Simulation summary

With GGA-PBEsol, we obtain for RhCo4Ga5 [No. 123] (-1% uniaxial strain parallel to [001]) a unit cell dimension a of 2.899 Å, a length of lattice vector c of 14.09 Å, a mass density of 9.643 g cm⁻³, an avg. NN distance r_NN of 2.474 Å, a minimum first-shell coordination distance d_min of Ga of 2.459 Å and a distance from gallium to the furthest atom in its first coordination sphere of 3.099 Å.

Calculations on Lu2ScAlO6 [No. 12] (+3% uniaxial strain parallel to [010]) with r²SCAN yield a unit cell dimension a of 9.239 Å, a unit-cell edge length b of 5.526 Å, a length of lattice vector c of 5.268 Å, a mass density of 7.647 g cm⁻³, an avg. NN distance r_NN of 1.981 Å and a minimum first-shell coordination distance d_min of Lu of 2.154 Å.

With GGA-PBEsol, we obtain for anti-ThCr2Si2-type Gd2BiO2 (+2% isotropic strain within the (001) plane) a unit cell dimension a of 3.948 Å, a length of lattice vector c of 13.30 Å, a mass density of 8.898 g cm⁻³, an avg. NN distance r_NN of 2.521 Å, a minimum first-shell coordination distance d_min of O of 2.258 Å and a distance from oxygen to the furthest atom in its first coordination sphere of 2.258 Å. In the lab, unstrained Gd2BiO2 (I4/mmm) shows a = 3.918 Å (powder).

Calculations on Ta5Nb [No. 164] (-1.5% uniaxial strain parallel to [0001]) with r²SCAN yield a unit cell dimension a of 4.707 Å, a length of lattice vector c of 5.629 Å, a mass density of 15.34 g cm⁻³, an avg. NN distance r_NN of 2.805 Å, a minimum first-shell coordination distance d_min of Nb of 2.815 Å and a distance from niobium to the furthest atom in its first coordination sphere of 2.865 Å.

With GGA-PBEsol, we obtain for SrRuCoO6 [P312] a unit cell dimension a of 5.033 Å, a length of lattice vector c of 5.217 Å, a mass density of 4.986 g cm⁻³ and an avg. NN distance r_NN of 1.928 Å.

Calculations on CaInSn [No. 194] (at p = 1 GPa) with r²SCAN yield a unit cell dimension a of 5.141 Å, a length of lattice vector c of 6.907 Å, a mass density of 5.748 g cm⁻³, an avg. NN distance r_NN of 3.123 Å, a minimum first-shell coordination distance d_min of Sn of 2.968 Å and a distance from tin to the furthest atom in its first coordination sphere of 3.454 Å.

Calculations on NbPtSTe3 [No. 156] with r²SCAN+rVV10 yield a unit cell dimension a of 3.773 Å, a length of lattice vector c of 12.54 Å, a mass density of 7.548 g cm⁻³ and an avg. NN distance r_NN of 2.646 Å.

With r²SCAN, we obtain for Co6NiGe2Si2 [No. 156] a unit cell dimension a of 3.886 Å, a length of lattice vector c of 9.745 Å, a mass density of 7.998 g cm⁻³ and an avg. NN distance r_NN of 2.332 Å.

Calculations on Ag3Zn2F7 [No. 139] with r²SCAN yield a unit cell dimension a of 3.994 Å, a length of lattice vector c of 19.96 Å, a mass density of 6.128 g cm⁻³, an avg. NN distance r_NN of 2.108 Å, a minimum first-shell coordination distance d_min of Ag of 2.270 Å and a distance from silver to the furthest atom in its first coordination sphere of 2.824 Å.

With r²SCAN+rVV10, we obtain for TiMoReSe6 [P3m1] a unit cell dimension a of 3.390 Å, a length of lattice vector c of 18.91 Å, a mass density of 7.092 g cm⁻³ and an avg. NN distance r_NN of 2.532 Å.

With HSE, we obtain for MgB4 [No. 62] (+3.6% isotropic strain within the (001) plane) a unit cell dimension a of 5.646 Å, a unit-cell edge length b of 4.531 Å, a length of lattice vector c of 7.222 Å, a mass density of 2.428 g cm⁻³, an avg. NN distance r_NN of 1.864 Å and a minimum first-shell coordination distance d_min of Mg of 2.352 Å. In the lab, MgB4 (Pnma) shows a = 5.464, b = 4.428, c = 7.472 Å (diffraction, on the paper's own axes). In the lab, unstrained MgB4 (Pnma) shows a density of 2.495 g/cm³ (pycnometry).

Calculations on CuAl2S3I [No. 8] (+3% uniaxial strain parallel to [100]) with HSE yield a unit cell dimension a of 13.12 Å, a unit-cell edge length b of 3.732 Å, a length of lattice vector c of 6.714 Å, a mass density of 3.501 g cm⁻³, an avg. NN distance r_NN of 2.312 Å and a minimum first-shell coordination distance d_min of I of 2.515 Å.